HSE06 run on Pd2LiAu4 (Immm, no. 71) finished: density of states within about 0.4 eV of the Fermi level = 0.251 states/eV per atom, energy of mixing from Au4Li3 and Au4Pd3 in the Immm structure = -22.96 meV/atom
PBEsol+DMFT run on Nb3CoBi (P21/m) finished: largest lasting moment of a d shell in the paramagnet = 0.152 μB, largest instantaneous moment of a d shell = 1.777 μB, mass enhancement of the quasiparticles = 1.176
HSE06 run on La2O (P4/mmm, no. 123), C_O, on 1 of 8 sublattice sites finished: density of states within about 0.4 eV of the Fermi level = 0.718 states/eV per atom
PBEsol run on potassium germanium chloride (P-1, no. 2), neutral V_Cl (4-fold site), 30-site supercell finished: net spin moment of the cell = 1 μB, largest spin moment on one atom = 0.214 μB
r2SCAN run on FeLaF6 (Fm-3m, no. 225) finished: volume = 19 Å³ per atom
BEEF-vdW run on BiCa2F(110) slab (P21/c, no. 14), 10.6 Å slab (remark: doubtful: it includes the strain energy of another functional's geometry) finished: surface energy = 0.6 J/m²
r2SCAN run on Pb2Sn2GeSTe4 (Imm2, no. 44) finished: onset of strong absorption (10 per μm) = 1.104 eV, reflectance at 589 nm = 59.66 %, refractive index at 589 nm = 4.411, extinction coefficient at 589 nm = 3.803, refractive index at 193 nm = 1.182, extinction coefficient at 193 nm = 1.752
r2SCAN run on Ir2SrSi2(100) slab (I4/mmm, no. 139), 12.3 Å slab finished: mean distance to the nearest neighbour = 2.509 Å, distance between the film's outermost nuclei = 11.17 Å, shortest distance between two atoms = 2.277 Å
PBEsol run on ThCrS3 (Pnma), (100) surface, 14.2 Å film (remark: not the ground state) finished: mean distance to the nearest neighbour = 2.443 Å, distance between the film's outermost nuclei = 13.20 Å, shortest distance between two atoms = 2.322 Å
r2SCAN run on Sn3ScMg2(100) slab (Cmmm, no. 65), 9.0 Å slab finished: density of states within about 0.2 eV of the Fermi level = 0.499 states/eV per atom
HSE06 run on Ag4NiSc5, thin film exposing the (110) face, roughly 9 angstroms thick, using the ordered phase's crystallographic axes, outermost silver atoms replaced by gold finished: theoretical band gap = 0.0 eV
BEEF-vdW run on CuURbS3 (Cmcm, no. 63), Cl_S (5-fold site), on 1 of 18 sublattice sites (remark: doubtful: it includes the strain energy of another functional's geometry) finished: substitution energy = 0.0 eV
HSE06+D3(BJ) run on Nb2HfTe6 (C2/m, no. 12), freestanding sheet, 1L finished: density of states within about 0.2 eV of the Fermi level = 0.478 states/eV per atom
r2SCAN+D3(BJ) run on In2TeSe (Cm, no. 8), I_Se, on 1 of 9 sublattice sites finished: theoretical widest gap near the Fermi level = 0.748 eV, theoretical gap between filled and empty levels = 0.000 eV
optB86b-vdW run on MoTa2Se4Te2 (P3m1, no. 156), Cl_Te (site 2 of 2), on 1 of 8 sublattice sites (remark: doubtful: it includes the strain energy of another functional's geometry) finished: substitution energy = -0.7 eV
LDA run on AuRbI4O12 (C2, no. 5), neutral V_I (site 2 of 2), 36-site supercell (remark: doubtful) finished: theoretical widest gap near the Fermi level = 0.944 eV [experiment: undoped AuRbI4O12 (C2): band gap = 2.5 eV]
LDA run on BiSbSe2Te (R3m, no. 160), freestanding sheet, 2 ML finished: electron affinity = 5.1 eV
LDA run on Y4CaSrO8 (Amm2, no. 38) (remark: doubtful: it includes the strain energy of another functional's geometry) finished: energy of formation = -3.7 eV per atom
HSE12s run on Hf4C2AsTe(11-20) slab (P-6m2, no. 187), 3.4 Å slab finished: theoretical band gap = 0.0 eV
PBEsol run on Cu2Ni5 (C2/m, no. 12) finished: volume = 11 Å³ per atom
PBEsol run on ScNaAsPO7 (P1, no. 1) (remark: doubtful) finished: hole mass (harmonic mean over directions) = 3.059 m_e
PBEsol run on AlZn5Y6 (Cmmm, no. 65), neutral V_Zn (site 3 of 3), 36-atom supercell, referenced to the pure elements finished: defect formation energy = 1.3 eV
AM05 run on WH (P-3m1), Ta substituting for W, 1 in 18 finished: density of states within about 0.4 eV of the Fermi level = 0.392 states/eV per atom
HSE06 run on Ti2ZrHfN4(11-20) slab (R-3m, no. 166), 6.2 Å slab (remark: doubtful: it includes the strain energy of another functional's geometry) finished: surface energy = 2.9 J/m²